When hexagonal HgGaSSe (P-6m2) is calculated with rVV10, the volume is 27.7 Å³/atom.
When cubic potassium fluorosilicate (Fm-3m) is calculated with DFT (PBE), the volume is 15.8 Å³/atom. Experimentally, it has a volume of 14.99 Å³/atom (diffraction).
When MgZn3O4 (P3m1) (-1% biaxial strain in the (10-10) plane) is calculated with SevenNet-0+D3(BJ) (machine-learned potential), the volume is 12.0 Å³/atom.
We ran PET-OMAD-S (machine-learned potential) on 15R-zinc sulphide (R3m) (initial space group R3m, form 2) and found that its volume is 19.2 Å³/atom. In the lab, it shows a volume of 19.85 Å³/atom (15-layer polytype, diffraction).
We ran DFT (PBE) on NaPb2O6I (Fm-3m) and found that its volume is 14.2 Å³/atom.
When cubic Laves phase ZrFe2 is calculated with revPBE, the volume is 14.8 Å³/atom. Measurements on it find a volume of 14.83 Å³/atom (diffraction).
We ran DFT (PBEsol) on tetragonal SrBiNO2 (I4/mcm) and found that its volume is 14.9 Å³/atom.
We ran PET-OMat-S (machine-learned potential) on rhombohedral Li2NbSbO6 (R3) and found that its volume is 11.7 Å³/atom.
We ran PET-OMat-S (machine-learned potential) on trigonal AlBNP (P3m1) (biaxial ε_∥ = -2%, (0001) plane) and found that its volume is 11.2 Å³/atom.
We ran GFN1-xTB (tight binding) on orthorhombic Ga2Al2P3As (Amm2) (uniaxial strain ε = -2.4% along [010]) and found that its volume is 21.8 Å³/atom.
We ran DFT (PBEsol) on cubic Li2AgSn (Fm-3m) and found that its volume is 16.6 Å³/atom. As measured, it has a volume of 17.68 Å³/atom (diffraction).
When L10 PdPt is calculated with DFT (PBE), the volume is 15.4 Å³/atom.
We ran PET-OMAD-S (machine-learned potential) on hexagonal niobium phosphide (P6_3/mmc) (atoms initially in the NiAs-type arrangement) and found that its volume is 15.6 Å³/atom.
When Nb2CSn MAX phase is calculated with SCAN, the volume is 15.7 Å³/atom.
When tetragonal Te3MoO12 (P4/mmm) is calculated with DFT (PBEsol), the volume is 13.4 Å³/atom.
When orthorhombic InAlAsP (Pmm2) (uniaxial strain ε = -2% along [100]) is calculated with PET-OMAD-S (machine-learned potential), the volume is 23.8 Å³/atom.